DFT results

GaAl$_3$N$_4$ in Pm, No. 6, Pm ordered phase, 38% dissimilar pairs
functional: GGA-PBEsol
average volume per atom: 10.7 Å³/atom

MnSO4 in Cmcm
functional: LDA
magnetic moment: 0.83 Bohr magnetons per atom

rutile-type MnF$_2$, +1.2% equibiaxial strain in (001)
functional: SCAN
remark: not the ground state
maximum atom-resolved spin moment: 4.537 Bohr magnetons
experimental value: unstrained MnF2 (rutile, P42/mnm): ordered moment 5 μB (for Mn)

Nb$_2$GeSn in P$\bar{6}$m2, No. 187
functional: PW91
calculated band gap: 0.00 eV

Zr$_2$W$_3$N$_5$ in R$\bar{3}$m, No. 166, at 20 GPa
functional: GGA-PBEsol
a-axis lattice constant: 3.066 angstrom
c lattice constant: 37.07 angstrom
crystal density: 13.27 g/cm³
mean nearest-neighbour (NN) spacing: 2.133 angstrom
W-site bond length averaged over the 6 nearest neighbours: 2.134 angstrom

CdZn$_3$S$_2$Te$_2$ in Amm2, No. 38, Ima2 ordering
functional: GGA-PBEsol
ΔH$_f$: -0.51 eV atom⁻¹

SnMoS$_4$ in P$\bar{6}$m2, No. 187
functional: rVV10
ΔH$_f$: -0.49 eV atom⁻¹

vacancy-ordered double perovskite Cs$_2$SnCl$_6$, (110)-plane biaxial strain: -3%, cell clamped out of plane
functional: PET-OMAD-S (machine-learned potential)
remark: without LO-TO splitting
ω$_{max}$(Γ): 300 cm-1
experimental value: unstrained Cs2SnCl6 (vacancy-ordered double perovskite, Fm-3m): highest zone-centre phonon 308 cm⁻¹ (powder, Raman spectroscopy)